First-principles data

Calculations on C10H10F6ClN2P [C2/m] with HSE06+D3 (remark: doubtful) yield an effective mass of electrons of 3.52 mₑ. Calculations on Ca₄Pt₄Si₃Ge [R3] with PBEsol yield a DOS within ~0.4 eV of EF of 0.293 states/eV per atom. With PBEsol, we obtain for Ca₂MgO₂I₂ [C2/m] a calculated band gap of 3.35 eV. With r2SCAN, we obtain for RbAlSe₂O₈ [P3̄m1] (P = 8 GPa) an a of 5.174 Å, a lattice constant c of 6.925 Å, a density ρ of 4.120 g cm⁻³ and a mean nearest-neighbor separation of 1.735 Å. Calculations on Ga₂SeS [R3m] ((0001)-plane biaxial strain: +1%) with rev-vdW-DF2 yield a reciprocal of the direction-averaged inverse hole effective mass of 0.273 mₑ, a ΔE vs. the undeformed cell of 1.494 meV/atom and an average in-plane stress (tensile positive) of 1.121 GPa. With PET-OMat-S (machine-learned potential), we obtain for V₃Nb₂Al [P4/mmm] (remark: without LO-TO splitting) a highest phonon wavenumber at q = 0 (without LO–TO splitting) of 316 cm^-1. Calculations on C18H4Cl4N4S4 [P-1] (at 1.5 GPa) with HSE06+D3 yield an atomic volume of 12.9 Å^3/atom. In experiments on C18H4Cl4N4S4 (P-1) at ambient pressure, the volume is 13.47 Å³/atom (93 K, diffraction). Calculations on CuInTe2 [I-42d] (+1% biaxial strain in the (001) plane) with PBEsol yield a ΔE vs. the undeformed cell of 1.013 meV/atom and an average in-plane stress (tensile positive) of 0.562 GPa. Calculations on BaCu₄P₂ [R3̄m] ((0001)-plane biaxial strain: -2%) with PBEsol yield a DOS within ~0.2 eV of EF of 0.309 states/eV per atom, a ΔE vs. the undeformed cell of 9.540 meV/atom and an average in-plane stress (tensile positive) of -4.668 GPa. Calculations on Pb₃Hg₅S₇Se [P3m1] with SG4 yield an E_form of -0.17 eV per atom. With PBEsol+D3(BJ), we obtain for Li₁₂As₂BiP [Imm2] (remark: doubtful: the gap is so narrow that the bands may be inverted) a reciprocal of the direction-averaged inverse hole effective mass of 0.378 mₑ. Calculations on ZrV₂Se₄Te₂ [P3m1] with rev-vdW-DF2 yield a DOS within ~0.2 eV of EF of 0.623 states/eV per atom, a spin polarisation in the vicinity of the Fermi level of 54.15 % and a largest local magnetic moment (spin contribution) of 1.272 μB. With SevenNet-0 (machine-learned potential), we obtain for Y₄Zn₃Ga [R3̄m] (P = 1 GPa) an atomic volume of 22.6 Å^3/atom. Calculations on InBi₃Se₂Te₄ [Imm2] with PET-MAD-S 1.6 (machine-learned potential) yield an atomic volume of 31.3 Å^3/atom. Calculations on Na₄BaAs₂ [R3̄m] ((101̄0)-plane biaxial strain: +1%) with PBEsol yield a reciprocal of the direction-averaged inverse hole effective mass of 0.234 mₑ, a ΔE vs. the undeformed cell of 0.849 meV/atom and an average in-plane stress (tensile positive) of 0.537 GPa. Calculations on Sc₅GaN₆ [C2/m] ((001)-plane biaxial strain: +3%, cell clamped out of plane) with SCAN (remark: doubtful) yield an effective mass of electrons of 0.34 mₑ. With HSE06+D3(BJ), we obtain for C₂H₄O₂SSe [Pc] a calculated band gap of 4.32 eV. With Stillinger-Weber (force field), we obtain for Cd₂HgS₂Te [Cm] an atomic volume of 27.6 Å^3/atom. With PET-OMat-S (machine-learned potential), we obtain for Sn2Ge9Si5 [R3m] a Voigt–Reuss–Hill shear modulus of 40.16 GPa, a Young's modulus (Voigt–Reuss–Hill average) of 98.36 GPa, an elastic stiffness coefficient c11 of 116.6 GPa, an elastic stiffness coefficient c12 of 30.98 GPa, an elastic stiffness coefficient c13 of 27.42 GPa and an elastic stiffness coefficient c33 of 131.2 GPa. Calculations on In2HfC [P63/mmc] with LDA (remark: without LO-TO splitting) yield a highest phonon wavenumber at q = 0 (without LO–TO splitting) of 400 cm^-1. With r2SCANh, we obtain for Zr₄Au₄AlGa₃ [P4̄3m] (uniaxial strain ∥ [001]: +3%, transverse dimensions constant) a calculated band gap of 1.10 eV. Calculations on CoCuAl [I4mm] (uniaxially strained by -0.75% along [100]) with PBEsol yield an atomic volume of 11.6 Å^3/atom. Calculations on Hf₆CoSe₂ [P6̄2m] with OFR2 yield a DOS within ~0.2 eV of EF of 0.504 states/eV per atom. Calculations on Ga₃Al₂As₅ [I4̄m2] ((001)-plane biaxial strain: -2%) with r2SCAN yield an atomic volume of 22.3 Å^3/atom.